{"formula": "Na5LiO6", "sg": "Cm", "xc": "DFT (PBEsol)", "atomic volume [A^3/atom]": 12.7}
{"formula": "MgAu2Sn", "sg": "Fm-3m, cubic", "xc": "r2SCAN meta-GGA", "atomic volume [A^3/atom]": 19.4}
{"formula": "LaIrP", "sg": "P63/mmc", "xc": "DFT (PBEsol)", "atomic volume [A^3/atom]": 20.2}
{"formula": "SrPb3S4", "sg": "R-3m, rhombohedral", "case": "+1% uniaxial strain along [1-100]", "xc": "PET-OMAD-S (machine-learned potential)", "atomic volume [A^3/atom]": 26.2}
{"formula": "NbVAu2", "sg": "P4/mmm", "case": "+1.5% biaxial strain in the (110) plane", "xc": "HSE03", "atomic volume [A^3/atom]": 16.5}
{"formula": "GaB2P3", "sg": "P3m1", "case": "at 4 GPa", "xc": "vdW-DF3-opt2", "atomic volume [A^3/atom]": 13.9}
{"formula": "Ag2GeS2Te", "sg": "Cmc2_1, orthorhombic", "xc": "HISS", "atomic volume [A^3/atom]": 25.3}
{"formula": "Rb2LaBiS4", "sg": "P2/m, monoclinic", "case": "at 4 GPa", "xc": "PET-OMat-S (machine-learned potential)", "atomic volume [A^3/atom]": 27.7}
{"formula": "Sc2PbSb", "sg": "R-3m, rhombohedral", "xc": "DFT-LDA", "atomic volume [A^3/atom]": 24.3}
{"formula": "ZrPd6Pt2", "sg": "Immm, orthorhombic", "xc": "PET-OMat-S (machine-learned potential)", "atomic volume [A^3/atom]": 15.8}
{"formula": "CuRhS2", "sg": "P-3m1, trigonal", "xc": "rMS-RPBEl", "atomic volume [A^3/atom]": 15.2}
{"formula": "TaCoAl", "sg": "Imma", "xc": "r2SCAN meta-GGA", "atomic volume [A^3/atom]": 13.7}
{"formula": "Y2CuGa", "sg": "Fm-3m, cubic", "xc": "r2SCAN meta-GGA", "atomic volume [A^3/atom]": 22.0}
{"formula": "SnCo3Ge2", "sg": "P6/mmm, hexagonal", "xc": "MACE-MPA-0 (machine-learned potential)", "atomic volume [A^3/atom]": 14.6}
{"formula": "CrReNi8", "sg": "P4/m", "xc": "HSE06 hybrid DFT", "atomic volume [A^3/atom]": 10.8}
{"formula": "YScGe2O7", "sg": "C2, monoclinic", "xc": "DFT (PBEsol)", "atomic volume [A^3/atom]": 13.0}
{"formula": "GeSi3C6", "sg": "Cm", "case": "at 10 GPa", "xc": "DFT-LDA", "atomic volume [A^3/atom]": 9.1}
{"formula": "RbHBrI", "sg": "Pm, monoclinic", "xc": "r2SCAN meta-GGA", "atomic volume [A^3/atom]": 42.3}
{"formula": "HfTiAg2", "sg": "P4mm, tetragonal", "xc": "DFT (PBEsol)", "atomic volume [A^3/atom]": 17.6}
{"formula": "ZrRuFeSi", "sg": "Imm2, orthorhombic", "xc": "HSE06 hybrid DFT", "atomic volume [A^3/atom]": 13.8}
{"formula": "fluorite-type LaH2", "sg": "Fm-3m, cubic", "case": "+2% biaxial strain in the (110) plane", "experimental value": "unstrained LaH2 (Fm-3m): volume = 15.09 Å³/atom (diffraction)", "xc": "DFT-LDA", "atomic volume [A^3/atom]": 14.7}
{"formula": "Zr4AgAl3", "sg": "I4/mmm, tetragonal", "xc": "r2SCAN meta-GGA", "atomic volume [A^3/atom]": 19.3}
{"formula": "ScTi2Al4", "sg": "I4/mmm, tetragonal", "xc": "r2SCAN meta-GGA", "atomic volume [A^3/atom]": 17.4}
{"formula": "Hf3FeRh2", "sg": "P4/mmm, tetragonal", "xc": "DFT (PBEsol)", "atomic volume [A^3/atom]": 16.2}